PBEsol gives KHO (space group Cmc21) a volume per atom of 13.2 Å3/atom. As measured, KHO (P21/c) has a volume of 14.04 Å³/atom (diffraction). LDA gives L21 TiNi2Ga a volume per atom of 11.9 Å3/atom. When it is measured, the volume is 12.71 Å³/atom (diffraction).